Calculated properties

Cu2AlInO4 in R-3m (on the lattice of Cu2InGaO4) was studied in r2SCAN, where its electron effective mass m* equals 0.66 m₀.
Within r2SCAN, Ti₅Fe₃ in Cmmm, no. 65 is found to have a V/N of 13.6 A^3/atom.
SrBi₂PbO₆ in R3, no. 146 (in the SrBi₂TiO₆ lattice) was studied in HSE06+BSE, where its median energy of optical excitations equals 5.967 eV.
Within LDA, K2BaIrO4 in I-4m2 (+2% biaxial strain in the (001) plane) is found to have a magnetic moment per atom of 0.00 μ_B/atom.
Within TM, MnB₄ in Immm, no. 71 is found to have a magnetic moment per atom of 0.12 μ_B/atom.
Within PBEsol, PtCuAl₂ in Imm2, no. 44 is found to have a V/N of 14.0 A^3/atom.
CdS in R3m, no. 160 was studied in SOGGA, where its Voigt–Reuss–Hill shear modulus equals 16.82 GPa, its Young's modulus E in the Hill approximation equals 46.34 GPa, its C11 equals 87.45 GPa, its C12 equals 54.54 GPa and its C13 equals 46.92 GPa. When CdS (P63mc) is measured, the Young's modulus is 45 GPa. When CdS (hexagonal, P63mc) is measured, the shear modulus is 15 GPa (293 K, polycrystal average from single-crystal data).
C₉H₇N₅ in P-1, no. 2 (pressure: 1.5 GPa) was studied in LDA, where its mh* (harmonic average over directions) equals 2.628 m₀.
Within r2SCAN, V₈FeCoZn₂ in I4/mmm, no. 139 (remark: doubtful; without LO-TO splitting) is found to have an ω_max(Γ) of 298 cm-1.
zinc-blende CdSe in F-43m (+2.25% uniaxial strain along [111]) was studied in OFR2, where its V/N equals 28.5 A^3/atom. Measurements on unstrained CdSe (P63mc) find a volume of 28.05 Å³/atom (diffraction).
Within PBEsol, FeCo₃Si₂ in C2/m, no. 12 is found to have an electronic density of states near the Fermi level (within about 0.2 eV) of 0.900 states/eV per atom, an electron spin polarization in an energy window around EF of -35.17 % and a largest atomic spin magnetic moment of 2.436 μ_B.
Cd₆SnS₃Se₄ in Cm, no. 8 (+2% (001) biaxial strain) was studied in PET-OMAD-S (machine-learned potential), where its E_strained − E_unstrained equals 5.692 meV atom⁻¹ and its ⟨σ∥⟩ (tension positive) equals 2.055 GPa.
Co₄Al₃Ge in Pmmm, no. 47 was studied in PBEsol, where its formation energy equals -0.52 eV per atom.
Pd₄AuIn in C2/m, no. 12 (-1.6% (001) biaxial strain) was studied in PBEsol, where its electronic density of states near the Fermi level (within about 0.2 eV) equals 0.461 states/eV per atom, its E_strained − E_unstrained equals 5.200 meV atom⁻¹ and its ⟨σ∥⟩ (tension positive) equals -3.310 GPa.
ordered Hf₀.₅Zr₀.₅TiVRu in P-4m2, no. 115 was studied in PBEsol (remark: not the ground state), where its magnetic moment per atom equals 0.54 μ_B/atom.
Within MACE-MPA-0 (machine-learned potential), Lu₂AsTe in P6₃/mmc, no. 194 (in the Sc₂AsTe lattice) is found to have a C44 of 85.27 GPa, a Voigt-Reuss-Hill Poisson ratio ν_VRH of 0.287, a polycrystalline longitudinal elastic wave velocity vl of 4.328 km/s, a vt (polycrystal) of 2.364 km/s and a Debye temperature derived from elastic moduli of 276.4 K.
full-Heusler MnCo₂Si (-2% (111) biaxial strain) was studied in PBEsol, where its V/N equals 10.5 A^3/atom. Measurements on unstrained MnCo2Si (Fm-3m) find a volume of 11.09 Å³/atom (diffraction).
Br in C2/m, no. 12 (pressure: 4 GPa) was studied in LDA, where its V/N equals 25.3 A^3/atom. When Br (Cmce) at ambient pressure is measured, the volume is 32.57 Å³/atom (123 K, diffraction).
Within PBE0, ordered Ba₀.₅Sr₀.₅TlI₃ in R3, no. 146 (uniaxial strain ∥ [0001]: +4.5%, transverse dimensions constant) is found to have a calculated direct band gap of 5.000 eV and a median energy of optical excitations of 7.408 eV.
V₂InO₆ in C2/m, no. 12 ((001) plane strained biaxially by +2.25%, remaining dimensions unchanged) was studied in HSE06, where its calculated band-gap energy equals 0.00 eV.
Within PBEsol, CeGa in Cmcm, no. 63 (remark: doubtful) is found to have an electronic density of states near the Fermi level (within about 0.2 eV) of 3.897 states/eV per atom.
Within PBEsol, Nb2WMo in P4/mmm is found to have a minimum optical phonon frequency ω_min at the Γ point (imaginary modes negative) of 130.8 cm-1.
delta-TaN in Fm-3m (at 5 GPa) was studied in HSE06, where its V/N equals 10.4 A^3/atom. Experiment gives TaN (P6/mmm) at ambient pressure a volume of 11.28 Å³/atom (diffraction).
Within HSE06, LaY3Hf4O14 in R-3m (-1.5% biaxial strain in the (0001) plane) is found to have a lattice parameter a of 7.314 angstrom, a c of 18.39 angstrom, a density of 7.859 g/cc, a ⟨dNN⟩ of 2.100 angstrom, a shortest Y nearest-neighbour distance of 2.217 angstrom and a distance from Y to its farthest first-shell neighbor of 2.531 angstrom.
Within r2SCAN, Hf₃SiO in Cmcm, no. 63 is found to have a formation energy of -1.56 eV per atom.
Within r2SCAN, Y₂Au₂In in P4/mbm, no. 127 is found to have an electronic density of states near the Fermi level (within about 0.2 eV) of 0.633 states/eV per atom.
V₂Se₅ in Pmmn, no. 59 was studied in r2SCAN+D3(BJ), where its calculated direct band gap equals 0.526 eV.
Fe₂CrCSn in P4/mmm, no. 123 ((001) plane strained biaxially by +2%, remaining dimensions unchanged) was studied in PBEsol, where its calculated band-gap energy equals 0.00 eV.
A sheet of YI3 was studied in HSE06, where its ionization potential (IP) equals 6.36 eV.
MnIn₂S₂Se₂ in C2, no. 5 (moments aligned in the same direction) was studied in PBEsol, where its magnetic moment per atom equals 0.71 μ_B/atom.
ordered HgBe₂S₁.₅Se₁.₅ in P3m1, no. 156 was studied in PBEsol, where its V/N equals 19.0 A^3/atom.
Sn₂Si₄C₃Ge₃ in Pmm2, no. 25 was studied in MACE-MPA-0 (machine-learned potential), where its V/N equals 17.6 A^3/atom.